Computed values

SevenNet-l3i5 (machine-learned potential) run on calcium zinc copper oxide (Ca4ZnCuO6) (space group C2/m) (remark: without LO-TO splitting) finished: highest phonon wavenumber at q = 0 (without LO–TO splitting) = 635 cm-1
mBEEF run on Ti-Rh-Ga compound TiRh2Ga (space group I4/mmm) finished: DOS near E_F (about ±0.2 eV) = 0.275 states/eV per atom, mean carrier speed at the Fermi energy = 6.248 10⁵ m/s
DFT-r2SCAN run on Fe3Pt3Sb2As (space group P-6) finished: DOS near E_F (about ±0.2 eV) = 0.638 states/eV per atom, spin polarization near E_F = -38.76 %, max. atomic spin moment m_s = 2.989 Bohr magnetons
N12 run on Ga2InAsSb2 (space group Imm2) finished: ΔH_f = -0.13 eV/atom
DFT (LDA) run on rhombohedral MoS2, under an applied pressure of 4 GPa (remark: without LO-TO splitting) finished: highest phonon wavenumber at q = 0 (without LO–TO splitting) = 475 cm-1 [lab value: MoS2 (P63/mmc) at ambient pressure: highest zone-centre phonon 470 cm⁻¹ (300 K, infrared reflectivity)]
DFT-PBEsol run on Al3BP4 (space group P-4m2) finished: bulk modulus B = 99 GPa
DFT-HSE06 run on BeZn4Se2Te3 (space group Cm) finished: calculated E_g^dir = 2.135 eV
SevenNet-0 (machine-learned potential) run on sodium lithium strontium oxide (Na3LiSr2O4) (space group Cm) finished: isotropic aggregate V_S = 3.241 km/s, Debye characteristic temperature from elastic data = 432.2 K
DFT (LDA) run on HfZr2SSe5 (space group Cm) (remark: doubtful: it includes the strain energy of another functional's geometry) finished: ΔH_f = -1.39 eV/atom
evGW0@PBEsol run on Ga2S2Te (space group Cc), -3% [100] uniaxial strain finished: calculated bandgap energy = 2.90 eV
DFT (LDA) run on Zn2Hg2SeTe3 (space group P3m1) (remark: without LO-TO splitting) finished: highest phonon wavenumber at q = 0 (without LO–TO splitting) = 196 cm-1
MGGAC run on BaSeSO6 (space group R3), +0.8% (0001) biaxial strain finished: calculated E_g^dir = 5.094 eV
MACE-MPA-0 (machine-learned potential) run on Y3LuB4 (space group Cm) finished: V/N = 18.3 A^3/atom
DFT-r2SCAN run on Zr2Ti2GeSi (space group P4mm), +2% biaxial strain in the (001) plane, other dimensions held finished: average distance from each atom to its closest neighbor = 2.752 Å, smallest first-neighbour distance of titanium = 2.697 Å, maximum distance from Ti to its first-shell neighbors = 2.750 Å
DFT-HSE06 run on barium cadmium antimonide (BaCd2Sb) (space group P4mm) finished: DOS near E_F (about ±0.2 eV) = 0.433 states/eV per atom, mean carrier speed at the Fermi energy = 5.068 10⁵ m/s, elastic modulus C11 = 63.51 GPa, elastic modulus C12 = 14.29 GPa, elastic modulus C13 = 18.85 GPa, elastic modulus C33 = 42.45 GPa
HISS+SOC run on Ba2HgS2Br2 (space group C2/m) finished: m_e* = 0.51 m_0
HSEsol run on Zr-Nb compound ZrNb4 (space group C2/m) finished: calculated bandgap energy = 0.00 eV
DFT (LDA) run on Ga4AlPAs4 (space group R3m) (remark: doubtful: it includes the strain energy of another functional's geometry) finished: ΔH_f = -0.35 eV/atom
G0W0+BSE run on CuBC4N4 (space group P-43m) finished: binding energy of the lowest Q = 0 exciton = 1.561 eV, energy of the lowest optically active exciton = 3.807 eV, n at 589 nm including e–h interaction = 1.909
DFT-PBEsol run on AgPS (space group Pnma), +2.4% (001) biaxial strain (remark: without LO-TO splitting) finished: highest phonon wavenumber at q = 0 (without LO–TO splitting) = 493 cm-1
SCAN run on Ba-Ca-Hg-Al compound BaCaHg2Al2 (space group P-3m1) finished: ΔH_f = -0.56 eV/atom
AM05 run on Fe-Ga-Al compound Fe3GaAl2 (space group P4/mmm), -3.6% (001) biaxial strain finished: V/N = 11.2 A^3/atom
HISS run on Ti-Ta-Cu compound TiTaCu4 (space group Immm) finished: V/N = 13.3 A^3/atom
r²SCANh run on lead cadmium tin sulfide (Pb2CdSn2S5) (space group R-3m), -1.5% (0001) biaxial strain finished: calculated E_g^dir = 0.821 eV, strain energy = 3.319 meV atom⁻¹, average in-plane stress (tensile positive) = -1.465 GPa
PET-OMat-S (machine-learned potential) run on copper mercury gallium sulfide (CuHg2GaS4) (space group I-42m) finished: polycrystalline shear modulus in the Voigt-Reuss-Hill approximation = 23.40 GPa, Young's modulus E in the Hill approximation = 61.97 GPa, elastic modulus C11 = 76.03 GPa, elastic modulus C12 = 47.85 GPa, elastic modulus C13 = 49.83 GPa, elastic modulus C33 = 82.07 GPa
DFT-PBEsol run on calcium magnesium nitride (CaMg2N2) (space group P-3m1), -0.75% [0001] uniaxial strain finished: strain energy = 0.367 meV atom⁻¹, longitudinal stress in uniaxial tension (+) or compression (−) = -1.149 GPa
HSE12s run on Nb-Mo-In compound NbMo2In9 (space group Fmmm) finished: DOS near E_F (about ±0.4 eV) = 0.187 states/eV per atom, spin polarization near E_F = 12.72 %, max. atomic spin moment m_s = 1.440 Bohr magnetons, mixing energy relative to MoIn3 and NbIn3 in the I4/mmm structure = 4.832 meV atom⁻¹
DFT-r2SCAN run on rubidium lead iodide (RbPbI3) (space group I4/mcm), fixed CsPbI3 cell (remark: without LO-TO splitting) finished: highest phonon wavenumber at q = 0 (without LO–TO splitting) = 111 cm-1
DFT-r2SCAN run on Pb2Zn4S5Se (space group R3m) finished: m_e* = 0.78 m_0
N12 run on magnesium cadmium zinc oxide (MgCdZn2O4) (space group Cmmm) (remark: doubtful) finished: harmonic average of the effective mass of holes over crystal directions = 0.891 m_0
DFT (LDA) run on Pt-Cu-In compound PtCu2In (space group I-4m2) finished: V/N = 14.0 A^3/atom
DFT-PBEsol run on antifluorite Na2S (space group Fm-3m) finished: average lattice thermal conductivity at 300 K = 6.194 W/(m·K), direction-averaged lattice contribution to the thermal conductivity at 300 K with every element isotopically pure = 6.212 W/(m·K)